Computed values

## β-gallia
DFT (PBEsol) results
theoretical direct band gap: 1.805 eV
lab value: smallest direct gap = 4.9 eV (β, ARPES)

## β-silicon nitride(0001) slab (P63/m), 5.8 Å thick film
DFT-LDA results
theoretical direct band gap: 2.311 eV
lab value: bulk Si3N4 (γ, spinel, Fd-3m): band gap = 5.05 eV

## GeSiO4(100) slab (Pmn21), 8.4 Å thick film
HSE06@PBE results
theoretical direct band gap: 2.901 eV

## YScInN3 (Imm2)
DFT (PBEsol) results
theoretical direct band gap: 1.470 eV

## MoSTe (Cm), sheet, 1 layer
HSE06@PBE results
theoretical direct band gap: 1.913 eV

## NbVO5 (Cm), (010) surface, 9.3 Å film
hybrid DFT (HSE06) results
theoretical direct band gap: 3.285 eV

## MgZnO2 (P-6m2), (11-20) surface, 7.0 Å film
GLLB-SC results
theoretical direct band gap: 4.227 eV
lab value: MgZnO2 (alloy, P63mc): band gap = 4.5 eV (film)

## ferroelectric LN(11-20) slab (R3c), 10.3 Å thick film
hybrid DFT (HSE06) results
theoretical direct band gap: 4.491 eV
lab value: bulk LiNbO3 (R3c): smallest direct gap = 4.3 eV (single crystal, 298 K, direct transition)

## In2GaP2As (Imm2)
GLLB-SC results
theoretical direct band gap: 0.941 eV

## lead monoxide (P4/nmm), atomically thin sheet, 2-layer-thick film
r2SCAN+rVV10 results
theoretical direct band gap: 2.716 eV
lab value: bulk PbO (P4/nmm): smallest direct gap = 2.84 eV (300 K, optical absorption)

## NaAgCl2(110) slab (P4/mmm), 8.3 Å thick film
DFT-LDA results
theoretical direct band gap: 2.576 eV

## CdZnTe2 (P3m1), (11-20) surface, 9.0 Å film
HSE06@PBE results
theoretical direct band gap: 2.400 eV